Calculated properties

crystal & symmetry & case & functional & remark & result & lab value \\
\hline
BaSrCu$_2$Se$_2$F$_2$ & P4mm, tetragonal & - & SevenNet-l3i5 (machine-learned potential) & - & lowest zone-center optical phonon frequency (negative if imaginary) 26.25 cm^-1 & - \\
hcp palladium & - & - & DFT (r2SCAN) & - & volume per atom 15 Å^3/atom & Pd (Fm-3m): volume 14.71 Å³/atom (diffraction) \\
Cd$_2$ZnSSe$_2$ & Cmc2$_1$, orthorhombic & under uniaxial strain of -1.2% in the [100] direction & vdW-DF-cx & - & directional harmonic mean hole mass ⟨1/m$_h$*⟩⁻¹ 0.250 m₀ & - \\
NiMn$_2$TiO$_6$ & R3, rhombohedral & - & DFT (LDA) & doubtful: it includes the strain energy of another functional's geometry & formation enthalpy -2.3 eV per atom & - \\